Calculated properties

Calculations on tetragonal CaNNi (space group P4₂/mmc) with SevenNet-0 (machine-learned potential) yield a volume per atom of 14.9 A^3/atom. In the lab, it shows a volume of 14.98 Å³/atom (diffraction).
With r²SCAN, we obtain for orthorhombic NiPdV₄ (space group Cmmm) ((001) plane strained biaxially by +3%) a volume per atom of 13.1 A^3/atom.
Calculations on orthorhombic ordered Mg₁.₅Zn₀.₅Au (space group Cmmm) with PET-OMat-S (machine-learned potential) (remark: without LO-TO splitting) yield a highest optical phonon frequency at Γ of 255 1/cm.
Calculations on CsCl-type AuMg ((001) plane strained biaxially by +0.75%) with HSE yield a calculated band-gap energy of 0.00 eV.
With r²SCAN, we obtain for rhombohedral ordered NaBr₀.₅I₀.₅ (space group R3̄m) a volume per atom of 29.7 A^3/atom.
Calculations on tetragonal ordered Cs₀.₅Na₀.₅MgAs₀.₇₅P₀.₂₅ (space group I4mm) with GGA-PBEsol yield a softest optical mode frequency at q = 0 (negative if unstable) of 56.33 1/cm.
Calculations on LuScSe2 (space group R3m) with PET-MAD-S 1.6 (machine-learned potential) (remark: without LO-TO splitting) yield a highest optical phonon frequency at Γ of 239 1/cm.
Calculations on tetragonal CGeSn₂ (space group I4̄2d) with HSE yield a calculated band-gap energy of 0.50 eV.
Calculations on AlAsO4 (space group I-4) (+3% biaxial strain in the (001) plane) with vdW-DF yield a calculated band-gap energy of 4.73 eV.
With GGA-PBEsol, we obtain for KNa2As (space group Fm-3m) a hole effective mass (harmonic mean over directions) of 0.186 m₀, a Hill-averaged shear modulus GH of 14.19 GPa, an E_VRH of 35.29 GPa, an elastic constant C11 of 37.60 GPa and an elastic constant C12 of 15.57 GPa.
With GGA-PBEsol, we obtain for monoclinic NaSe (space group C2/m) a volume per atom of 24.2 A^3/atom.
With HSE, we obtain for cubic OSc₃Sn (space group Pm3̄m) (in the La₃SnO lattice) a DOS near EF (about ±0.2 eV) of 1.259 states/eV per atom.